SrCaPCl (Pmmm), on the lattice of SrCaPBr by GGA-PBEsol (remark: without LO-TO splitting) → highest phonon wavenumber at q = 0 (without LO–TO splitting) 215 cm^-1
AlPO4 (P6_3mc), +2.4% biaxial strain in the (0001) plane by GGA-PBE (remark: doubtful) → hole effective mass m_h* harmonically averaged over directions 1.826 m_e, energy difference ΔE with respect to the unstrained lattice 13.04 meV per atom
RuCo (P3m1) by GGA-PBEsol → cell length a 2.616 Å, cell parameter along the c axis 20.21 Å, calculated density 11.09 g/cm³, mean nearest-neighbour distance 2.494 Å, shortest distance between ruthenium and a neighbouring atom 2.515 Å
In2GaAlS5O (Cm), -3.6% uniaxial strain along [010] by r²SCAN → energy difference ΔE with respect to the unstrained lattice 11.03 meV per atom, uniaxial stress σ (positive in tension) -5.172 GPa
ordered GaP0.25Sb0.75 (Pmm2), on the lattice of In4PSb3 by GGA-PBEsol → Debye temperature (elastic) 240.1 K
InBi (F-43m), -0.8% biaxial strain in the (110) plane by PET-OMat-S (machine-learned potential) → cell volume per atom 40 Å^3/atom [expt.: unstrained InBi (P4/nmm): volume = 29.88 Å³/atom (diffraction)]
H2CdO2, freestanding sheet, -1% biaxial strain in its plane by PBEsol+SOC → calculated band gap 2.2 eV
SnSi7 (Pm) by LDA (remark: doubtful: it includes the strain energy of another functional's geometry) → ΔH_f 0.1 eV per atom
Hg7ZnSe3Te5 (R3m) by HSE → calculated band gap 0.0 eV
SrO, freestanding sheet by r²SCAN → electron affinity 1.0 eV
Ru5Cu2Al7 (P4/mmm), +0.8% biaxial strain in the (001) plane by r²SCAN (remark: doubtful: the average over energy may be far from the value at the Fermi level itself, and can even change the other way) → density of electronic states g(E) within roughly 0.4 eV on either side of the Fermi level 0.440 states/eV per atom
PdReS4 (Imma) by PET-OMat-S (machine-learned potential) → ΔH_f -0.2 eV per atom